DFT results

Sr2NiTaO6 (space group C2/c), double counting: following, kelvin: 600
functional: PBEsol+DMFT at 600 K
magnetic-ion contribution to the states at the poorer edge of that gap: 0.0 %

stannite Cu2ZnSnSe4
functional: r2SCAN
theoretical VBM–CBM gap: 0.00 eV
experiment: Cu2ZnSnSe4 (I-4): band gap = 0.98 eV (powder, diffuse reflectance)

Lu4Hf3N4S6 (space group Pm, monoclinic)
functional: PBEsol
volume per atom: 17.6 Å3/atom

GdCo2IrB2 (space group Cmmm, orthorhombic)
functional: r2SCAN
heat of formation: -0.52 eV atom⁻¹

ScH3 (space group Fm-3m)
functional: r2SCAN
heat of formation: -0.49 eV atom⁻¹

MnFeO2(OH)2 (space group P21, monoclinic)
functional: r2SCAN+U
D_calc: 4.37 g/cm³
decomposition energy ΔEd (compound minus competing phases): 13 meV per atom

UMo2N6 (space group Amm2)
functional: r2SCAN
net magnetic moment μ: 0.00 μ_B/atom

Li2HfN2 (space group P-3m1, trigonal)
functional: r2SCAN+rVV10
heat of formation: -1.40 eV atom⁻¹